DFT results

formula & symmetry & case & functional & remark & result & experiment \\
\hline
CaLa4Y & P4/mmm & (101) surface, 10.7 Å film & r2SCAN & - & N(E) within ~0.2 eV of E_F 1.475 states/eV per atom & - \\
DyIr2Si2 & I4/mmm & - & r2SCAN & - & N(E) within ~0.2 eV of E_F 0.503 states/eV per atom; spin polarization ratio near the Fermi energy -44.88 %; largest local spin magnetic moment μ_spin 4.635 μB & ordered moment 10 μB (for Dy, neutron diffraction and Mössbauer study) \\
Nb8Fe & Fmmm & (001) surface plane, 20.5 Å film & HSE06 & - & N(E) within ~0.2 eV of E_F 0.791 states/eV per atom & - \\
TaVCrC2 & R3m & (11-20) surface plane, 7.4 Å film & r2SCAN & doubtful & N(E) within ~0.2 eV of E_F 0.492 states/eV per atom; spin polarization ratio near the Fermi energy 15.74 %; largest local spin magnetic moment μ_spin 2.167 μB & - \\
HfRuSi & Pnma & (010) surface, 4.0 Å film & HSEsol & - & N(E) within ~0.2 eV of E_F 0.704 states/eV per atom & - \\
CaYS2 & P6_3/mmc & (11-20) surface plane, 9.7 Å film & r2SCAN & - & N(E) within ~0.2 eV of E_F 0.596 states/eV per atom & - \\
V3W5 & P4/mmm & (110) surface, 8.7 Å film & PBEsol & doubtful & N(E) within ~0.2 eV of E_F 0.727 states/eV per atom & - \\
CaNiAl & - & (010) surface slab, about 8 Å thick (on the ordered crystal's own axes), with Co for the outermost Ni & PBEsol & - & N(E) within ~0.2 eV of E_F 0.764 states/eV per atom; spin polarization ratio near the Fermi energy -45.76 %; largest local spin magnetic moment μ_spin 0.809 μB & - \\